{"formula": "NbMoN2", "sg": "No. 194", "xc": "MACE-MPA-0 (machine-learned potential)", "volume [Å³/atom]": 10.5}
{"formula": "Zn2SeS", "sg": "No. 31", "xc": "Stillinger-Weber (force field)", "volume [Å³/atom]": 21.4}
{"formula": "In3P2As", "sg": "No. 8", "xc": "GGA-PBE", "volume [Å³/atom]": 27.3}
{"formula": "WSSe", "sg": "R3m", "xc": "PBE+D3(BJ)", "volume [Å³/atom]": 18.5}
{"formula": "InGa3P2Sb2", "sg": "Fmm2", "xc": "PET-MAD-S 1.6 (machine-learned potential)", "volume [Å³/atom]": 25.7}
{"formula": "B2NSb", "sg": "P3m1", "xc": "GGA-PBE", "volume [Å³/atom]": 12.2}
{"formula": "GeSnO4", "sg": "Pmmm", "xc": "rigid-ion Morse (force field)", "volume [Å³/atom]": 10.7}
{"formula": "InAg2AuO2", "sg": "No. 11", "xc": "SevenNet-0 (machine-learned potential)", "volume [Å³/atom]": 18.4}
{"formula": "TiWO4", "sg": "No. 7", "xc": "GGA-PBEsol", "volume [Å³/atom]": 9.9}
{"formula": "SrMg2Bi2", "sg": "No. 164", "xc": "PET-OMAD-S (machine-learned potential)", "volume [Å³/atom]": 31.3}
{"formula": "BST 50/50", "sg": "No. 123", "xc": "LDA", "volume [Å³/atom]": 11.8}
{"formula": "HfSnO4", "sg": "No. 31", "xc": "MACE-MPA-0+D3(BJ) (machine-learned potential)", "volume [Å³/atom]": 12.5}
{"formula": "Sn3PbSe2Te2", "sg": "No. 139", "xc": "LDA", "volume [Å³/atom]": 28.4}
{"formula": "AlIn3N4", "sg": "No. 221", "xc": "GGA-PBE", "volume [Å³/atom]": 12.1}
{"formula": "HgAl2Te4", "sg": "C2", "xc": "GGA-PBEsol", "volume [Å³/atom]": 31.6}
{"formula": "Hf2Se3S", "sg": "No. 164", "xc": "MACE-MPA-0+D3(BJ) (machine-learned potential)", "volume [Å³/atom]": 23.2}
{"formula": "LiNb2O5", "sg": "Pmmn", "xc": "MACE-MPA-0 (machine-learned potential)", "volume [Å³/atom]": 12.9}
{"formula": "PbGeSe2", "sg": "No. 141", "xc": "LDA", "volume [Å³/atom]": 24.2}
{"formula": "A15 triniobium aluminide", "sg": "No. 223", "xc": "r²SCAN", "volume [Å³/atom]": 17.4}
{"formula": "Ni2GeSi", "sg": "No. 31", "xc": "LDA", "volume [Å³/atom]": 12.2}
{"formula": "cadmium aluminum selenide", "sg": "No. 5", "xc": "PBEsol+D3", "volume [Å³/atom]": 24.4, "measured": "CdAl2Se4 (I-4): volume = 25.20 Å³/atom (diffraction)"}
{"formula": "LiAgF2", "sg": "I-42d", "xc": "PET-OMat-S (machine-learned potential)", "volume [Å³/atom]": 13.9}
{"formula": "Sb4Se3Te3", "sg": "No. 6", "xc": "PET-OMAD-S+D3(BJ) (machine-learned potential)", "volume [Å³/atom]": 27.1}
{"formula": "TaNbO4", "sg": "No. 47", "xc": "r²SCAN", "volume [Å³/atom]": 11.8}